Formula  Space group  System  Functional  Remark  Computed band gap [eV]  lab value
Sc3PtO  Pm-3m  -  HISS  -  0.0  -
AlScN2  C2/m  -3% biaxial strain in the (100) plane  HSE06 hybrid DFT  -  1.7  -
Cd3Zn2Te5  I-4m2  -  HSE06 hybrid DFT  -  1.7  Zn0.40Cd0.60Te (alloy, F-43m): band gap = 1.84 eV (film, 4.5 K, exciton photoluminescence plus binding energy)
MoRu2Ni2  I4mm  -  DFT-LDA  -  0.0  -
RuIr3  Cmmm  -  HSE06 hybrid DFT  -  0.0  -
NbWAlCu  Pmm2  -  HSE06 hybrid DFT  -  0.0  -
CaPtNiSi2  I-4m2  -  optPBE-vdW  -  0.0  -
MgAgSn2  P4/mmm  -  HSE06 hybrid DFT  -  0.0  -
AgGaSTe  I2_12_12_1  -  evGW0@r²SCAN  -  1.6  -
La2Sr2S3OCl2  Pm  -  HSE06 hybrid DFT  -  4.0  -
NaLiBaSnO4  I-4  -  RS-DDH  -  5.4  -
V3Mn6AlGa2  Immm  -  DFT (PBEsol)  doubtful  0.0  -